RbCr5S8 (C2/m): theory against experiment

Volume: calculated: r2SCAN meta-GGA 18.96 Å³/atom; PET-OMat-S (machine-learned potential) 19.18 Å³/atom; SevenNet-l3i5 (machine-learned potential) 19.18 Å³/atom; GGA-PBEsol 18.09 Å³/atom | measured: 18.40 Å³/atom (diffraction)